DFT results

O6SeTe (#148), +1.2% axial strain in the [0001] direction by rev-vdW-DF2 -> mean atomic volume 11.2 Å³/atom
GeNiZr half-Heusler, (001) plane strained biaxially by +3% by DFT-PBEsol -> mean atomic volume 17.1 Å³/atom
ordered In0.75Ga0.25P0.25As0.75 (#156) by PET-OMat-S (machine-learned potential) -> mean atomic volume 27.4 Å³/atom
BiI2O2Y (#99) by MACE-MPA-0+D3(BJ) (machine-learned potential) -> mean atomic volume 24.0 Å³/atom
stannite-type Cu2GeHgTe4 by PET-OMAD-S (machine-learned potential) -> mean atomic volume 28.2 Å³/atom
BCa2ClN2 (#166) by DFT-r2SCAN -> mean atomic volume 17.6 Å³/atom; vs experiment: BCa2ClN2 (Pnma): volume 16.94 Å³/atom (diffraction)
NbSi2 (Cmcm) by r2SCAN+SOC -> mean atomic volume 15.0 Å³/atom; vs experiment: NbSi2 (P6222): volume 14.60 Å³/atom (diffraction)
AsGa6P3Sb2 (#8) by HSEsol -> mean atomic volume 22.8 Å³/atom
NiPdV4 (#65), (001) plane strained biaxially by -3% by DFT-HSE06 -> mean atomic volume 12.6 Å³/atom
CuFr2I6Mo (#225) by DFT-HSE06 (remark: not the ground state) -> mean atomic volume 38.8 Å³/atom
aurous sulfide (#224), under 2 GPa pressure by DFT-r2SCAN -> mean atomic volume 23.9 Å³/atom; vs experiment: Au2S (Pn-3m) at ambient pressure: volume 21.09 Å³/atom (diffraction)
Hf2Zr2Se5Te3 (Pm) by rVV10 -> mean atomic volume 28.2 Å³/atom